Sr2Au3AgGa4 (C222, orthorhombic), In substitutional on Au (5-fold site), 1/9 substitution by LDA (remark: doubtful: it includes the strain energy of another functional's geometry) => substitution energy 0.66 eV
In5GaP6 (C2, monoclinic), (100)-oriented surface, t_film = 12.3 Å by r2SCAN+D3(BJ) => surface energy 0.87 J/m²
InAlTeS2 (Cm, monoclinic) by HSE06+D3(BJ) => computed band gap 1.38 eV
Fe3Sn2Ge (P6/mmm, hexagonal), In substitutional on Ge, 1/6 substitution by MACE-MPA-0 (machine-learned potential) (remark: not the ground state) => substitution energy 0.07 eV
Y3Sb (P1, triclinic) by GGA-PBEsol => lattice constant a 6.037 Å, lattice constant b 9.227 Å, lattice constant c 9.227 Å
Co6Fe3Al2In (Immm, orthorhombic) by PBEsol+DMFT => largest lasting moment of a d shell in the paramagnet 2.590 μB, largest instantaneous moment of a d shell 2.791 μB
WTi2C2Si (P3m1, trigonal), Mn substitutional on Ti (site 3 of 4), 1/16 substitution by HSE06 => spin polarisation near the Fermi level 3.99 %, net spin moment of the cell 4.018 μB, largest spin moment on one atom 3.531 μB
V7SiAl4C4 (Aem2), far pair by SOGGA11 => density of states within about 0.4 eV of the Fermi level 0.572 states/eV per atom
KLiTlSb (R3m, rhombohedral) by GGA-PBEsol => formation energy -0.37 eV per atom
SnNb2O6 (C2/c) by r2SCAN+SOC => computed widest gap near the Fermi level 2.063 eV, computed gap between filled and empty levels 2.063 eV; vs measured: band gap = 2.4 eV
FeCo2 (P4/mmm, tetragonal), neutral antisite Co on the Fe sublattice, supercell of 24 atoms by SOGGA => density of states within about 0.4 eV of the Fermi level 1.142 states/eV per atom, spin polarisation near the Fermi level -72.77 %, net spin moment of the cell 48.75 μB, largest spin moment on one atom 2.726 μB
Tl2ReBr6 (C2/m, monoclinic), 2D sheet, 1L by rVV10 (remark: not the ground state) => cleavage energy 0.28 J/m²
Y2RhZn6 (P-3m1, trigonal), (11-20)-oriented surface, t_film = 5.6 Å by HSE12s => computed band gap 0.00 eV
ZrTaAlC (P6_3mc, hexagonal) by r²SCAN => lattice constant a 3.179 Å, lattice constant c 14.29 Å
TeSe2, neutral Se vacancy in a sheet, 36-atom cell by r²SCAN (remark: doubtful: the cells may differ in a second way, such as a distortion that only some of them made, so their differences needn't come from the stated change) => height between the outermost atoms 3.493 Å, largest shift of a host atom 0.385 Å
KCdCO3F (P-6c2), Rb substituting for K, 1 in 6 by HSE06 (remark: doubtful: it includes the strain energy of another functional's geometry) => substitution energy 0.06 eV
Mg2PdGa3 (P63/mmc), (10-10) surface, 13.6 Å film by r2SCAN+D3(BJ) => work function 3.90 eV
CrIr2 (Cmcm, orthorhombic), (001)-oriented surface, t_film = 10.6 Å by r2SCAN+rVV10 => surface energy 3.20 J/m²
SrAuBi (F-43m), (110) surface, 7.5 Å film by GGA-PBEsol => electron affinity 3.54 eV
Co5CuGa4 (P4/mmm, tetragonal), (110)-oriented surface, t_film = 4.0 Å by r²SCAN => magnetic moment 0.78 μB per atom
PbSnPo2 (R-3m), (11-20) surface, 6.9 Å film by HSE06 => work function 4.43 eV
Nb2W4Mo3 (P-3m1), (10-10) surface, 7.8 Å film by LDA => work function 4.44 eV
Ga2AlN3 (P-4m2, tetragonal), neutral Ga-site vacancy (site 2 of 3), supercell of 48 atoms by r²SCAN => mean outward shift of the defect site's first shell of neighbours 0.289 Å, largest shift of a host atom 0.293 Å
Ir3Te8 (R-3, rhombohedral), I substitutional on Te (4-fold site), 1/32 substitution by vdW-DF2 => density of states within about 0.4 eV of the Fermi level 0.294 states/eV per atom
Sr4TeSeH4 (P2/m, monoclinic) by BEEF-vdW => electron effective mass 0.45 electron masses
wakefieldite (YVO4), Lu substitutional on vanadium, 1/6 substitution by r²SCAN => net spin moment of the cell 2 μB, largest spin moment on one atom 0.436 μB
TiCoGe (Pnma) by r²SCAN => density 7.317 g/cm³, mean distance to the nearest neighbour 2.437 Å, lattice constant a 6.202 Å, lattice constant b 3.779 Å, lattice constant c 6.950 Å, mean distance from Co to its 12 nearest neighbours 2.650 Å
CaNb6Sn6 (P6/mmm, hexagonal), Cd substitutional on Sn (site 1 of 3), 1/12 substitution by r²SCAN => lattice constant a 5.775 Å, lattice constant c 9.815 Å, mean distance from the doped site to its 6 nearest neighbours 3.016 Å, change in volume per atom 0.505 %
ScZrRuGa (P4mm, tetragonal), (110)-oriented surface, t_film = 11.5 Å by rev-vdW-DF2 => density of states within about 0.2 eV of the Fermi level 0.665 states/eV per atom
Au2Cu (Pnma), (010) surface, 8.0 Å film by WC (remark: doubtful: the k-mesh, or the interpolation on it, may be too coarse) => work function 4.88 eV
Li2SrAsH (Cmcm), (100) surface, 4.2 Å film by HISS => computed smallest direct gap 2.248 eV
Co2ZnAl3 (P4/mmm, tetragonal), (110)-oriented surface, t_film = 6.1 Å by r²SCAN (remark: doubtful) => spin polarisation near the Fermi level -6.13 %